{"formula": "hexagonal Hf3YN4", "sg": "P63/mmc, no. 194", "xc": "HSE", "lowest ω_opt(Γ) (< 0 if imaginary) [cm^-1]": 51.24}
{"formula": "orthorhombic NiCo5ZrGe6", "sg": "Cmm2, no. 35", "xc": "v2-sregTM", "DOS near EF (about ±0.4 eV) [states/eV per atom]": 0.640, "spin polarization near EF [%]": 7.67, "maximum local spin moment [μB]": 0.289}
{"formula": "orthorhombic Ba3Ge4", "sg": "Immm, no. 71", "xc": "r²SCAN", "formation enthalpy [eV per atom]": -0.6}
{"formula": "monoclinic TaGdS4", "sg": "C2/c, no. 15", "xc": "SevenNet-0 (machine-learned potential)", "K0 [GPa]": 56}
{"formula": "rhombohedral CrZr4N5", "sg": "R-3m, no. 166", "xc": "HSE", "computed band gap [eV]": 0.0}
{"formula": "tetragonal FeSbO4", "sg": "I41md, no. 109", "xc": "GAM", "maximum local spin moment [μB]": 3.996}
{"formula": "TaCoCu2", "sg": "Pmmn", "xc": "GGA-PBEsol", "formation enthalpy [eV per atom]": -0.1}
{"formula": "CuAgAl2Te4", "sg": "P1", "xc": "r²SCAN", "electron effective mass m* [m_0]": 0.14}
{"formula": "hexagonal MoWS4", "sg": "P-6m2, no. 187", "xc": "GFN1-xTB (tight binding)", "remark": "doubtful: it relaxed to a cell whose proportions differ from the given one's by over 8%", "atomic volume [A^3/atom]": 17}
{"formula": "rhombohedral Ni3PdSc4", "sg": "R-3m, no. 166", "case": "biaxial ε∥ = -3%, (0001) plane", "xc": "MACE-MPA-0 (machine-learned potential)", "atomic volume [A^3/atom]": 16}
{"formula": "monoclinic Ga2In2Te3S", "sg": "Cm, no. 8", "xc": "r²SCAN", "remark": "doubtful: the cells may differ in a second way, such as a distortion that only some of them made, so their differences needn't come from the stated change", "atomic volume [A^3/atom]": 29}
{"formula": "triclinic Cu4Mg4CdCa", "sg": "P-1, no. 2", "xc": "GGA-PBEsol", "atomic volume [A^3/atom]": 19}
{"formula": "Rb2Na3Br5", "sg": "C2/m", "case": "+1% uniaxial strain along [001], other dimensions held", "xc": "r²SCAN", "mean NN distance [Å]": 3.006}
{"formula": "CS2", "sg": "Pa-3", "case": "+1.6% biaxial strain in the (001) plane, other dimensions held", "xc": "SevenNet-l3i5+D3(BJ) (machine-learned potential)", "E_strain [meV per atom]": 0.792, "direction-averaged in-plane stress σip (positive for tension) [GPa]": 0.272}
{"formula": "CuAg6Bi2", "sg": "P-62m", "xc": "AM05", "remark": "doubtful: it includes the strain energy of another functional's geometry", "formation enthalpy [eV per atom]": 0.2}
{"formula": "trigonal Co2IrZr3", "sg": "P-3m1, no. 164", "xc": "r²SCAN", "remark": "not the ground state", "DOS near EF (about ±0.4 eV) [states/eV per atom]": 0.536, "spin polarization near EF [%]": 47.13, "maximum local spin moment [μB]": 1.593}
{"formula": "rhombohedral SnGe12Si", "sg": "R3m, no. 160", "xc": "r²SCAN", "lattice parameter a [Å]": 4.049, "c-axis lattice parameter [Å]": 69.42, "ρ_calc [g/cm3]": 5.148, "mean NN distance [Å]": 2.457}
{"formula": "tetragonal Au2MoNb2", "sg": "I4/mmm, no. 139", "xc": "PET-MAD-S 1.6 (machine-learned potential)", "formation enthalpy [eV per atom]": -0.2}
{"formula": "rhombohedral BiCrTe2", "sg": "R-3m, no. 166", "case": "P = 1.5 GPa", "xc": "GGA-PBEsol", "DOS near EF (about ±0.4 eV) [states/eV per atom]": 0.469}
{"formula": "87R-SiC", "case": "biaxial ε∥ = +1.2%, (11-20) plane", "xc": "GGA-PBEsol", "computed Eg^dir [eV]": 2.926, "experiment": "unstrained SiC (cubic, F-43m): smallest direct gap = 6.0 eV (300 K)"}
{"formula": "orthorhombic GaInS3", "sg": "Cmc21, no. 36", "xc": "r²SCAN+rVV10", "mh* (harmonic average over directions) [m_0]": 0.796}
{"formula": "orthorhombic Tl3KI4", "sg": "Cmmm, no. 65", "xc": "GGA-PBEsol", "lowest ω_opt(Γ) (< 0 if imaginary) [cm^-1]": 15.62}
{"formula": "monoclinic AuYSrS3", "sg": "C2/m, no. 12", "xc": "GGA-PBEsol", "K0 [GPa]": 67}
{"formula": "rhombohedral CaSiH6", "sg": "R-3, no. 148", "xc": "RPA@r²SCAN", "formation enthalpy [eV per atom]": -0.2}
{"formula": "MgZnHg2Te4", "sg": "I-42m", "case": "+1% biaxial strain in the (001) plane", "xc": "MACE-MPA-0 (machine-learned potential)", "E_strain [meV per atom]": 0.882, "direction-averaged in-plane stress σip (positive for tension) [GPa]": 0.406}
{"formula": "tetragonal NbTiN", "sg": "P4/nmm, no. 129", "xc": "HSE", "lowest ω_opt(Γ) (< 0 if imaginary) [cm^-1]": 129.9}
{"formula": "D019 Ti3In", "sg": "P63/mmc", "case": "-1% biaxial strain in the (0001) plane", "xc": "SOGGA11", "DOS near EF (about ±0.2 eV) [states/eV per atom]": 1.059, "E_strain [meV per atom]": 3.173, "direction-averaged in-plane stress σip (positive for tension) [GPa]": -2.057}
{"formula": "C2H8ClN5O", "sg": "P-1", "xc": "rVV10", "atomic volume [A^3/atom]": 9, "experiment": "volume = 9.67 Å³/atom (120 K, diffraction)"}
{"formula": "tetragonal Zn2CoY3", "sg": "P4/mmm, no. 123", "xc": "MS-B86bl", "atomic volume [A^3/atom]": 22}
{"formula": "HfTiV2Si4", "sg": "Pmmm", "xc": "DFT-LDA", "remark": "doubtful: it includes the strain energy of another functional's geometry", "formation enthalpy [eV per atom]": -0.4}
{"formula": "orthorhombic ZnPdLa", "sg": "Pnma, no. 62", "xc": "r²SCAN", "longest Zn bond length in the first coordination shell [Å]": 2.771}
{"formula": "tetragonal MnNb3", "sg": "P4/nmm, no. 129", "xc": "r²SCAN", "remark": "not the ground state", "DOS near EF (about ±0.2 eV) [states/eV per atom]": 1.193, "spin polarization near EF [%]": -9.40, "maximum local spin moment [μB]": 3.609}